DFT results

Compound; Space group; Case; Theory; Energy of formation [eV per atom]; experiment
VSb (vanadium monoantimonide); Cmcm; non-spin-polarized; r2SCAN; 0.04; -
PbSb2O6-type manganese(II) antimonate; -; -; PBE; -1.33; -
RbTbZnTe3; Cmcm; -; r2SCAN; -1.30; -
Li2B3C3; P63/mcm; -; PBE; -0.19; -
Cs2NaLuH6; Fm-3m; -; PBE; -0.28; -
Li3BN2; C2/m; -; r2SCANh; -0.94; Li3BN2 (P42/mnm): formation enthalpy -534 kJ/mol (give or take 0.029)
BaHgSe2; Pmc21; -; r2SCAN+rVV10; -1.34; -
MnTi2Br8; C2/m; -; r2SCAN+U+rVV10; -1.36; -
MgAl2S4 (magnesium thioaluminate); I-42m; non-spin-polarized; r2SCAN; -1.37; -
BiOF (bismuth oxide fluoride); Pbcm; -; r2SCAN; -1.95; -
BaCu3P3; Pm-3n; -; r2SCAN; -0.47; -
KNiI4; I4_1/a; -; r2SCAN+rVV10; -0.58; -
Na3LuSnO5; C2/m; -; r2SCAN; -2.35; -
EuTmCuTe3; Cmcm; -; PBE; -1.16; -
Ir2Sn3Bi3; R-3; -; r2SCAN; -0.04; -
LuMn5Bi6; C2/m; -; r2SCAN; -0.14; -
HgMoO4 (mercuric molybdate); C2/c; -; r2SCAN+rVV10; -1.61; -
TaVNi; Cmcm; -; r2SCAN; -0.20; -
Mn2Cr5O12; P-1; -; r2SCAN+U; -2.13; -
TlBr; P-6m2; -; PBE; -0.81; TlBr (Pm-3m): formation enthalpy -172.7 kJ/mol (298 K)
La2Os2Be5I; P-3m1; -; r2SCAN+rVV10; -0.37; -
BaBeF4; F-43m; -; r2SCAN+rVV10; -3.77; -
Li2LaTe2; I4/mmm; -; PBE; -1.17; -
Ba2NI; R-3m; -; r2SCAN+rVV10; -1.31; -
BeSbF5; C2/m; -; r2SCAN+rVV10; -2.86; -
C5H8O4Se2; P1; -; r2SCAN+D4; -0.38; -
MgTiBr6; R-3; -; r2SCAN+rVV10; -1.40; -
LaMgAlSi2; P3m1; -; r2SCAN; -0.46; -
Mn4F13; P1; -; r2SCAN+rVV10; -2.75; -
Rb2AuAlAs2; P42/m; -; r2SCAN; -0.65; -
SrCa2SnO; P4/mmm; -; r2SCAN; -1.74; -
Na2ZnSiTe4; P4/nbm; -; HSEsol; -0.59; -